First-principles data

DFT-PBEsol predicts that tetragonal WRh (P4/mmm, no. 123) has an atomic volume of 14.5 Å3/atom.
Experiment gives ZrSiO4 (I41/amd) a volume of 10.86 Å³/atom (diffraction). MACE-MPA-0+D3(BJ) (machine-learned potential) gives monoclinic ZrSiO4 (C2/c, no. 15) an atomic volume of 10.1 Å3/atom.
PET-OMat-S (machine-learned potential) predicts that tetragonal SrPd2Ge2 (I4/mmm, no. 139) has an atomic volume of 20.5 Å3/atom.
PET-OMat-S (machine-learned potential) gives orthorhombic LaY2Ag6Al6 (Fmmm, no. 69) an atomic volume of 20.8 Å3/atom.
DFT-r2SCAN gives tetragonal ErIr2Si2 (I4/mmm, no. 139) an atomic volume of 16.3 Å3/atom.
r2SCAN+SOC gives tetragonal PdPtGe (P4/nmm, no. 129) an atomic volume of 15.9 Å3/atom.
DFT-r2SCAN predicts that tetragonal ordered Ta8CuAuAl1.5Ga0.5 (I422, no. 97) has an atomic volume of 17.0 Å3/atom.
PET-OMat-S (machine-learned potential) predicts that La8Bi2Sb3AsTe2 (P-1) has an atomic volume of 34.6 Å3/atom.
rVV10 gives monoclinic MnPSe4 (C2/m, no. 12) an atomic volume of 21.8 Å3/atom.
DFT-PBEsol gives orthorhombic ordered Sc4Se0.5S2.5 (Immm, no. 71) an atomic volume of 18.9 Å3/atom.
MACE-MPA-0 (machine-learned potential) predicts that Mg2CdZnSe4 (Cm) has an atomic volume of 27.0 Å3/atom.
EAM (force field) gives tetragonal W2CoPt (I4/mmm, no. 139) an atomic volume of 15.2 Å3/atom.
r2SCAN+rVV10+SOC gives CaAgCuSi2 (I-4m2) an atomic volume of 17.4 Å3/atom.
r2SCAN+rVV10 gives trigonal Fe7Co2 (P-3m1, no. 164) an atomic volume of 11.4 Å3/atom.
DFT-r2SCAN predicts that tetragonal Nb2Ga (I4/mmm, no. 139) has an atomic volume of 17.1 Å3/atom.
rigid-ion Morse (force field) predicts that MgSc2SnO6 (P-3m1) has an atomic volume of 12.6 Å3/atom.
MACE-MPA-0 (machine-learned potential) predicts that CdSn4Te5 (I4) has an atomic volume of 32.0 Å3/atom.
DFT-HSE06 predicts that triclinic ordered Hf0.5Zr0.5Si2 (P-1, no. 2) has an atomic volume of 16.4 Å3/atom.
DFT-r2SCAN predicts that monoclinic ordered HMg0.5Hg0.5OF (Pm, no. 6) has an atomic volume of 10.5 Å3/atom.
DFT-HSE06 gives monoclinic Ba4AgAuO4F2 (C2/m, no. 12) an atomic volume of 22.8 Å3/atom.
DFT-PBEsol predicts that MgPdAuZn (F-43m) has an atomic volume of 15.3 Å3/atom.
MACE-MPA-0 (machine-learned potential) predicts that cubic MgTaIrZn (F-43m, no. 216) has an atomic volume of 15.9 Å3/atom.
DFT-HSE06 predicts that rhombohedral ordered In0.2Ga0.2Al0.6Sb (R3m, no. 160) has an atomic volume of 30.4 Å3/atom.
DFT-r2SCAN gives triclinic ordered Ba2Cu2Te0.5S0.5Se2 (P-1, no. 2) an atomic volume of 25.9 Å3/atom.